Simulation summary

Compound  Symmetry  Case  Method  Remark  Result  experiment
tantalum(III) fluoride  Pm-3m  -  LDA  the magnetic order is undecided  largest atomic moment 0.27 μB; magnetisation 0.00 T; size of the spin polarisation at Fermi level 0.00 %; lead of parallel spins over the best other order -1 meV per magnetic atom  -
SrLa5BiSe7  P1  -  r²SCAN  -  bulk modulus 58 GPa  -
Mg2Hg  P4/nmm  -  revTPSS  -  volume 21.9 Å³ per atom  Mg2Hg (Pnma): volume 21.05 Å³/atom (diffraction)
Mg2As2Te2S3  P-3m1  -  r2SCAN+rVV10  -  formation energy -0.73 eV per atom  -
LaSeS  P21/c  (21-2) facet  r²SCAN  -  surface energy 0.59 J/m²  -
AsPO4  R3  gap: G0W0  the Bethe-Salpeter equation (on r2SCAN's bands)  -  binding energy of the lowest singlet exciton by the Bethe-Salpeter equation 1.087 eV; height of the first bright exciton above the lowest singlet 0.000 meV; separation of the lowest singlet from the first that isn't dark 0.000 meV; total oscillator strength of the first bright exciton 7.61 per nm³; best-polarised oscillator strength of the first bright exciton 11.4 per nm³; height of the lowest singlet exciton above the lowest triplet 875.3 meV  -
Y5N3S2  R-3m  -  r²SCAN  -  contrast of the reflectance between polarisations at 555 nm 0 points  -
K3SrSi8  P-3m1  -  r²SCAN  -  formation energy -0.09 eV per atom  -
GaPSe4  P-42c  -  r2SCAN+rVV10  -  net magnetic moment 0.00 μB per atom  -
MnFeNi6  P4/mmm  -  r²SCAN  -  lowest plasma frequency of any direction 5.95 eV; highest plasma frequency of any direction 6.00 eV; plasma frequency along a 5.95 eV; plasma frequency along b 5.95 eV; plasma frequency along c 6.00 eV; root-mean-square Fermi velocity 5.97 10⁵ m/s  -
CdIn2SnP4  I-42m  temperature: 300  r²SCAN  -  lattice thermal conductivity along c at 300 K by the Boltzmann equation in r2SCAN 27.48 W/(m K)  -
Si3C2N6  R-3c  -  HSE06  -  formation energy -0.25 eV per atom  -